compound  symmetry  system  method  result  measured
monoclinic Cu4Ge2TeSSe4  Cm  m/n superlattice, m = 2, n = 2  GGA-PBEsol  optical reflectivity at a wavelength of 589 nm 35.15 %; refractive index at a wavelength of 589 nm 3.247; extinction coefficient κ (λ = 589 nm) 1.411; refractive index at a wavelength of 193 nm 2.108; extinction coefficient κ (λ = 193 nm) 2.002  -
rhombohedral AgAuC2O6  R-3  m/n superlattice, m = 1, n = 1  r²SCAN  average volume per atom 11.6 Å³ per atom  -
tetragonal Os8AlGa  P4/m  m/n superlattice, m = 1, n = 1  WC  density of states within about 0.4 eV of the Fermi energy 0.960 states/eV per atom  -
Cu2C2N2SeS  Pc  2 + 2 superlattice  GGA-PBEsol  B_0 52 GPa  -
cubic Ir3Sn  Pm-3m  -  OFR2  density of states within about 0.4 eV of the Fermi energy 1.018 states/eV per atom  -
orthorhombic Sc3GeS2  Immm  -  revTPSS  density of states within about 0.4 eV of the Fermi energy 0.323 states/eV per atom  -
orthorhombic TaTiW2  Pmma  m/n superlattice, m = 4, n = 4  r²SCAN  density of states within about 0.4 eV of the Fermi energy 1.123 states/eV per atom  -
hexagonal AuB2  P6/mmm  -  GGA-PBEsol  average volume per atom 10.6 Å³ per atom  volume 10.02 Å³/atom (diffraction)